First-principles data

Calculations on Ti2Pd2In (P4/mbm) with r2SCAN yield a mean atomic volume of 17 Å³ per atom. With r2SCAN+rVV10, we obtain for C15 NaPt2 (Fd-3m) a mean atomic volume of 17 Å³ per atom. As measured, it has a volume of 17.45 Å³/atom (diffraction). With HSE06+D3, we obtain for MgGa2Se4 (magnesium gallium selenide) (R-3m) a mean atomic volume of 23 Å³ per atom. With r2SCAN, we obtain for Y2PdAg (Fm-3m) a mean atomic volume of 23 Å³ per atom. With r2SCAN, we obtain for LiPO3 (lithium metaphosphate) (R3c) a mean atomic volume of 7 Å³ per atom. Experiment gives LiPO3 (P21/c) a volume of 11.91 Å³/atom (diffraction). Calculations on Zr2AsTe2 (R-3m) with r2SCAN+rVV10 yield a mean atomic volume of 26 Å³ per atom. With r2SCAN, we obtain for GaAcO3 (R-3c) a mean atomic volume of 12 Å³ per atom. Calculations on Rb4PtBi2 (C2/m) with r2SCAN+rVV10 yield a mean atomic volume of 39 Å³ per atom.